Computed values

Lu₃TlC (Pm3̄m, no. 221) / r2SCAN meta-GGA / bulk modulus K: 94 GPa
diaspore (aluminum oxyhydroxide) / r2SCAN meta-GGA / bulk modulus K: 155 GPa; vs experiment: bulk modulus 145.3 GPa (ultrasonics by Haussühl)
SbTe₂ (P2₁/m, no. 11) / r2SCAN+D4 / bulk modulus K: 21 GPa
CaCu₄Al₈ (I4/mmm, no. 139) / r2SCAN+rVV10 / bulk modulus K: 107 GPa
Zr₃WN₆ (Cmc2₁, no. 36) / r2SCAN+rVV10 / bulk modulus K: 195 GPa
Fe3(PO4)2(OH)3 (Pbcn) / r2SCAN+U / bulk modulus K: 98 GPa
SrNi₂As₂ (I4/mmm, no. 139) / r2SCAN meta-GGA / bulk modulus K: 66 GPa
CaTe₂O₅ (P2₁/c, no. 14) / r2SCAN+rVV10 / bulk modulus K: 36 GPa
Ca₂CoNi₂As₃ (Immm, no. 71) / r2SCAN meta-GGA / bulk modulus K: 90 GPa
B (Pnnm) / r2SCAN meta-GGA / bulk modulus K: 227 GPa; vs experiment: bulk modulus 227 GPa (γ (orthorhombic))
CrCo₄ (I4/m, no. 87) / r2SCAN meta-GGA / bulk modulus K: 160 GPa
Sr₂CuSi₃ (Fmmm, no. 69) / r2SCAN meta-GGA / bulk modulus K: 67 GPa